Within r2SCAN, hexagonal Bi<sub>3</sub>O [P6<sub>3</sub>/mcm] is found to have a theoretical energy band gap of 0.00 eV.

Within DD-RSH-CAM, rhombohedral Na<sub>2</sub>ScInCl<sub>6</sub> [R3] (R3 ordering, 100% unlike pairs) is found to have a theoretical energy band gap of 5.19 eV.

Within LDA, rhombohedral ordered Ta<sub>0.25</sub>Nb<sub>0.75</sub>Fe<sub>2</sub> [R3m] (NM calculation) is found to have a theoretical energy band gap of 0.00 eV.

hexagonal Y<sub>3</sub>PdIn<sub>5</sub> [P-62m] (+1.5% strain along the [1-100] axis, no transverse cell relaxation) was studied in HSE06, where its theoretical energy band gap equals 0.00 eV.

In experiments on RuSe2 (Pa-3), the band gap is 0.76 eV (single crystal, optical absorption). RuSe2 [P63/mmc] was studied in r2SCAN+D3(BJ), where its theoretical energy band gap equals 0.00 eV.

CaAu2Al [P63/mmc] was studied in PBEsol, where its theoretical energy band gap equals 0.00 eV.

Within GW (G0W0 from r2SCAN), orthorhombic trifluorophosphine [Ama2] is found to have a theoretical energy band gap of 10.28 eV.

Within PBEsol, tetragonal Lu<sub>4</sub>SnSiS<sub>2</sub> [I-4m2] is found to have a theoretical energy band gap of 0.00 eV.

tetragonal BaNi<sub>3</sub>Si [P4/nmm] was studied in HSE06, where its theoretical energy band gap equals 0.00 eV.

Within r2SCAN, orthorhombic LuHfNO<sub>2</sub> [Imma] (under an applied pressure of 2.5 GPa) is found to have a theoretical energy band gap of 1.20 eV.

Within r2SCAN, tetragonal Mn<sub>2</sub>Ir<sub>2</sub>Co<sub>2</sub>GaSi [P-4m2] is found to have a theoretical energy band gap of 0.00 eV.

Within HSE06, trigonal Ge<sub>2</sub>Te<sub>3</sub> [P-31m] (uniaxial strain ε = +1.5% along [0001]) is found to have a theoretical energy band gap of 0.00 eV.

In experiments on unstrained SrCuSF (P4/nmm), the band gap is 3.1 eV. SrCuSF [P4/nmm] (-3.6% uniaxial strain along [001]) was studied in HSE06, where its theoretical energy band gap equals 2.94 eV.

trigonal InAlPAs [P3m1] was studied in HSE06, where its theoretical energy band gap equals 1.60 eV.

Mg2CuAlTe4 [I-42m] was studied in LDA, where its theoretical energy band gap equals 1.49 eV.

Within HSE06, rhombohedral GdCuAl<sub>4</sub>Ge<sub>2</sub> [R-3m] (lattice fixed to that of GdAuAl<sub>4</sub>Ge<sub>2</sub>) is found to have a theoretical energy band gap of 0.00 eV.

Experimentally, CuGaO2 (Pna21) has an optical gap of 1.47 eV (at an unstated temperature, by diffuse reflectance, on a powder). Within CAM-B3LYP, orthorhombic copper gallium oxide [Pna2<sub>1</sub>] is found to have a theoretical energy band gap of 4.43 eV.

Within PBE0, rhombohedral ordered Cd<sub>0.25</sub>Hg<sub>0.75</sub>Se [R3m] is found to have a theoretical energy band gap of 0.53 eV.

Within rev-vdW-DF2, orthorhombic ZrSnTe<sub>10</sub> [Amm2] (under an applied pressure of 8 GPa) (remark: doubtful: it relaxed to a cell whose proportions differ from the given one's by over 8%) is found to have a theoretical energy band gap of 0.00 eV.

orthorhombic K<sub>4</sub>AuI<sub>2</sub>Cl [Imma] was studied in PBEsol, where its theoretical energy band gap equals 3.20 eV.

tetragonal Rb<sub>5</sub>AgO<sub>2</sub>Te [P4/mmm] was studied in evGW@r2SCAN, where its theoretical energy band gap equals 3.21 eV.

monoclinic Sn<sub>2</sub>BiTeSe<sub>3</sub> [C2] was studied in HSE06, where its theoretical energy band gap equals 0.00 eV.

Within HSE06, cubic W<sub>6</sub>InSn [Pm-3] (lattice fixed to that of Nb<sub>6</sub>InSn) is found to have a theoretical energy band gap of 0.00 eV.

Within AM05, monoclinic Al<sub>3</sub>BAs<sub>4</sub> [Cm] is found to have a theoretical energy band gap of 0.76 eV.

rhombohedral Li<sub>7</sub>TaO<sub>6</sub> [R3] (+3% shear, axes [11-20] and [1-100]) was studied in PBEsol, where its theoretical energy band gap equals 4.42 eV.

FeSbO4 [I41md] (no spin) was studied in LDA, where its theoretical energy band gap equals 0.00 eV.

Within HSE06, Na2AlNiO4 [P2/m] (remark: not the ground state) is found to have a theoretical energy band gap of 1.40 eV.

monoclinic Cu<sub>2</sub>HgSiSSe<sub>3</sub> [Cm] was studied in r2SCAN, where its theoretical energy band gap equals 0.36 eV.

Within r2SCAN, triclinic C<sub>10</sub>H<sub>6</sub>Cl<sub>2</sub>N<sub>2</sub>O<sub>4</sub> [P-1] (-1% biaxial strain parallel to (001)) is found to have a theoretical energy band gap of 1.50 eV.

CuZrPO5 [C2/c] was studied in DD-RSH-CAM, where its theoretical energy band gap equals 5.60 eV.

Within rSCAN, CoReAs2 [P63/mmc] is found to have a theoretical energy band gap of 0.00 eV.

tetragonal CaCu<sub>2</sub>GeSe<sub>4</sub> [I-4] was studied in HSE06, where its theoretical energy band gap equals 1.52 eV.